Calculated properties

| Formula | Symmetry | Case | Functional | Volume [Å³/atom] | observed |
|---|---|---|---|---|---|
| intermetallic Ni2Cu3 | C2/m | ε_biax = -3% in the (001) plane | PBEsol | 10.6 | - |
| Na12Au2CuAgO8 | Amm2 | - | PET-OMat-S (machine-learned potential) | 18.3 | - |
| intermetallic Ni4AgCuSn2 | R-3m | +1.5% [0001] uniaxial strain | PBEsol | 13.6 | - |
| antifluorite Li2S | - | ε_biax = +1.2% in the (110) plane | revPBE+D3(BJ) | 14.1 | unstrained Li2S (Fm-3m): volume 15.62 Å³/atom (diffraction) |
| CoNi2Si6 | Immm | -1.5% uniaxial strain along [100] | MACE-MPA-0 (machine-learned potential) | 13.2 | - |
| magnesium zinc oxide Mg3ZnO4 | P4/mmm | - | PBE | 9.9 | - |
| ZrTaVSi6 | P2 | - | PBE | 14.8 | - |
| Hf2GeSn | R3m | - | PET-OMat-S (machine-learned potential) | 22.2 | - |
| intermetallic Ti3Pb | P6_3/mmc | - | EAM (force field) | 22.1 | - |
| zirconium hafnium silicide ZrHf3Si4 | Pm | under 2 GPa | SevenNet-0 (machine-learned potential) | 17.1 | - |
| WGeSi | Pm | - | PBE | 14.6 | - |
| tungsten zirconium telluride WZrTe4 | P2_1/m | - | optB88-vdW | 29.8 | - |
| kesterite Cu2ZnSnSe4 | I-4 | -2% [110] uniaxial strain | PET-OMAD-S (machine-learned potential) | 22.5 | unstrained Cu2ZnSnSe4 (I-42m): volume 22.93 Å³/atom (diffraction) |
| potassium platinum carbide K2PtC2 | P-3m1 | ε_biax = -1% in the (0001) plane | PET-OMat-S+D3(BJ) (machine-learned potential) | 23.0 | - |
| W3SeO12 | P4 | - | PBEsol | 12.6 | - |
| BaGeMoO6 | P312 | - | PET-MAD-S 1.6 (machine-learned potential) | 14.5 | - |
| intermetallic CuTiSn | P6_3mc | - | PBE | 17.1 | - |
| platinum iridium silicide PtIrSi2 | Pmn2_1 | - | PET-OMat-S (machine-learned potential) | 14.9 | - |
| silver vanadium oxide Ag3VO4 | I-42m | - | r²SCAN | 15.2 | Ag3VO4 (C2/c): volume 14.55 Å³/atom (153 K, diffraction) |
| L11 PtCo | - | - | PBEsol | 13.1 | PtCo (P4/mmm): volume 13.34 Å³/atom (diffraction) |
| cubic LiI | - | - | LDA | 24.5 | volume 27.00 Å³/atom (diffraction) |
| Al2Ga6Te3Se3S2 | Pm | - | MACE-MPA-0+D3(BJ) (machine-learned potential) | 25.8 | - |
| sphalerite ZnTe | - | - | r²SCAN | 28.6 | volume 28.08 Å³/atom (diffraction) |
| magnesium zinc oxide Mg2ZnO3 | P-6m2 | +1.2% [1-100] uniaxial strain | MACE-MPA-0 (machine-learned potential) | 11.5 | - |